formula  symmetry  functional  average volume per atom [Å³ per atom]  expt.
Pt₃La₂Ge  Fmmm  r2SCAN  22.9  -
Cs2TlCrCl6  Fm-3m  r2SCAN+U+rVV10  30.2  -
K₂TeBr₂Cl₄  I4/m  r2SCAN+rVV10  29.6  -
Zn₃IrCa₄  Pmm2  r2SCAN  25.0  -
SrSc2Pt2  I4/mmm  r2SCAN  23.3  -
Y₃Li₄SbSe₈  R3̄m  r2SCAN  23.2  -
PdRu₂La₃  P4/mmm  r2SCAN  23.0  -
Al₂Pu  Fd3̄m  r2SCAN  20.0  -
Mo₄Sr₃BaO₁₂  P4/nmm  r2SCAN+U  13.2  -
Zn₃Cu₆As₄S₁₂  P1  r2SCAN  19.1  -
AgCrY₂C  P4/mmm  r2SCAN  19.6  -
C16H28Mg3N2O24  P-1  r2SCAN+rVV10  8.7  -
vacancy-ordered double perovskite Cs2SnCl6  Fm-3m  r2SCAN+rVV10  30.2  volume 30.97 Å³/atom (diffraction)
Au3ZnGa2  Pmmn  r2SCAN  16.9  -
Bi₂CdEuRb₂  P4̄m2  r2SCAN+rVV10  39.0  -
Ca₃Tl₄F₁₀  I4/mmm  r2SCAN  18.2  -
AlGaZn₂  P4/mmm  r2SCAN  15.5  -
Zn₂PtNi  Fm3̄m  r2SCAN  13.0  -
SnIn₂Sb₃  Cc  r2SCAN+rVV10  35.7  -
C₂₁H₁₄ClFO₂  P1̄  r2SCAN+rVV10  10.2  -
C₁₂H₁₆Cl₄CuN₂  C2/c  r2SCAN+rVV10  11.0  -
AuRhNbTi  P4mm  r2SCAN  16.1  -
Ga₅PtIrLa  Imm2  r2SCAN  18.6  -
PuSm₃Pm₂N₆  C2/m  r2SCAN  16.1  -